At the DFT (PBEsol) level, Ru2PtCoSi4 (Pm) shows a net magnetic moment μ of 0.0 μB per atom. As measured, unstrained SiO2 (hexagonal, P3121) has a static permittivity of 4.5 (at 1 MHz). At the DFT (PBE) level, quartz (SiO2) (P3_221) (under biaxial strain of -1.5% in the (0001) plane, other dimensions fixed) shows a static relative permittivity of 5. At the r2SCAN+rVV10 level, an atomically thin sheet of TiBr2 (+1.2% uniaxial strain along the shortest lattice vector) shows an E_vac − E_VBM of 4.6 eV. According to DFT (PBE), Ga5AlN6 (P31m) (-0.75% biaxial strain in the (0001) plane) has a lowest optical-branch frequency at the BZ center (negative for an imaginary mode) of 143.5 cm^-1, a relative permittivity εr (electronic contribution, averaged over directions) of 5.653, a directionally averaged long-wavelength refractive index of 2.377 and an extraordinary minus ordinary refractive index of 0.048. At the PET-OMAD-S (machine-learned potential) level, Pd2GeSi (Pmc21) shows a ΔEf of -0.6 eV per atom. According to MACE-MPA-0+D3(BJ) (machine-learned potential), Sr2TiSnO6 (Fm-3m) has a ΔEf of -2.9 eV per atom. According to DFT-LDA, Fe3Co2 (Fmmm) ((001) biaxial strain, ε = +1.5%) has a N(E) within ~0.2 eV of EF of 1.300 states/eV per atom, a spin polarization near EF of -36.78 % and a maximum atom-resolved spin moment of 2.417 Bohr magnetons. At the PET-MAD-S 1.6 (machine-learned potential) level, PdNi3Ge2Si2 (Pm) ((001) biaxial strain, ε = -2%) shows an energy relative to the unstrained structure of 7.647 meV atom⁻¹ and an average in-plane stress (σxx + σyy)/2 (tensile > 0) of -4.582 GPa. According to MACE-MPA-0 (machine-learned potential), ScBa2Cu3O7 (Pmmm) has an atomic volume of 13 Å³/atom. According to r2SCAN+rVV10, antiperovskite Ca3SnO (Pm-3m) has a ΔEf of -1.8 eV per atom. When PbFCl (P4/nmm) is measured, the volume is 20.32 Å³/atom (diffraction). According to WC, matlockite (PbFCl) has an atomic volume of 20 Å³/atom. According to MACE-MPA-0 (machine-learned potential), PtCu2 (Fm-3m) has an elastic tensor component C11 of 110.2 GPa, an elastic tensor component C12 of 95.25 GPa and an elastic tensor component C44 of -0.71 GPa.